First-principles data

HSE06+D3 run on rhombohedral boron monoselenide (R3m) finished: cell volume per atom = 15.4 Å³ per atom
HSE06, on the structure from r2SCAN+rVV10, of the electrons alone, at long wavelengths run on rhombohedral HfGeS₃ (R3c) finished: Δn (HSE06) = 0.182, HSE06 refractive index = 3.190
r2SCAN+rVV10 run on orthorhombic NbTlO₂Br₂ (Amm2) finished: ΔEf = -1.83 eV atom⁻¹
Boltzmann equation in PET-MAD, on a structure that the potential relaxed and DFT didn't run on trigonal Al₅CoB₆O₁₈ (P3̄), temperature: 300 finished: mean LTC at 300 K (phonon Boltzmann equation, machine-learned force field) = 33.47 W m-1 K-1, largest eigenvalue of the κl tensor at 300 K (MLIP + BTE) = 34.96 W m-1 K-1, lattice thermal conductivity along the least conductive direction at 300 K (BTE, machine-learned potential) = 30.50 W m-1 K-1, MLIP-based Boltzmann-transport lattice thermal conductivity anisotropy (highest/lowest direction) at 300 K = 1.15, MLIP-BTE average κ_lat at 300 K with no isotope scattering = 33.77 W m-1 K-1, average phonon linewidth-to-frequency ratio at 300 K from the Boltzmann transport equation with a machine-learned interatomic potential = 0.57 %
r2SCAN with independent particles and HSE06's gap, at long wavelengths run on WSe2 (P63/mmc) finished: static birefringence Δn (IPA) = 0.512, n(0) (IPA) = 3.54 [experiment: size of the birefringence 1.34 (layered, uniaxial, at 1550 nm, optically negative, spectroscopic ellipsometry), refractive index 4.5 (at 589 nm, only one index listed)]
r2SCAN meta-GGA run on SrB2O4 (Pccn) finished: cell volume per atom = 11.4 Å³ per atom [experiment: SrB2O4 (Pbcn): volume 12.26 Å³/atom (293 K, diffraction)]
r2SCAN meta-GGA run on (112̄0)-oriented trigonal AlCo₂Si₂ surface (P3m1), no spin finished: surface formation energy = 1.93 J/m^2
r2SCAN meta-GGA run on cubic ZnCo₈Fe₄Mn₃ (Pm3̄m) finished: shear modulus μ = 109 GPa, modulus of elasticity in tension = 273 GPa
HSE06 hybrid DFT run on orthorhombic diantimony tritelluride (Pnma), carriers: electrons finished: effective mass m* of electrons along the axis of smallest mass from the HSE06 hybrid functional = 0.15 m₀, HSE06 electron effective mass along the heaviest direction = 2.15 m₀, assured electron density-of-states effective mass (HSE06) = 0.48 m₀, HSE06 Fermi surface complexity factor for electrons = 9.5, assured HSE06 conduction-band complexity factor = 2.6, minimum same-k energy spacing from the lowest conduction band to the next near the conduction band minimum in HSE06 = 0.00 eV
HSE06 hybrid DFT run on triclinic V₁₁Ti₂Ga₁₁O₄₈ (P1) finished: theoretical band gap Eg = 3.29 eV
Boltzmann equation in PET-MAD, on a structure that the potential relaxed and DFT didn't run on α-trizinc diphosphide, temperature: 300 finished: mean LTC at 300 K (phonon Boltzmann equation, machine-learned force field) = 0.75 W m-1 K-1, largest eigenvalue of the κl tensor at 300 K (MLIP + BTE) = 0.84 W m-1 K-1, lattice thermal conductivity along the least conductive direction at 300 K (BTE, machine-learned potential) = 0.57 W m-1 K-1, MLIP-based Boltzmann-transport lattice thermal conductivity anisotropy (highest/lowest direction) at 300 K = 1.46, MLIP-BTE average κ_lat at 300 K with no isotope scattering = 0.75 W m-1 K-1, average phonon linewidth-to-frequency ratio at 300 K from the Boltzmann transport equation with a machine-learned interatomic potential = 7.00 %
r2SCAN, from the optical spectrum run on cubic Sn₂Ir (Fm3̄m) finished: intraband plasma energy ħω_p = 6.00 eV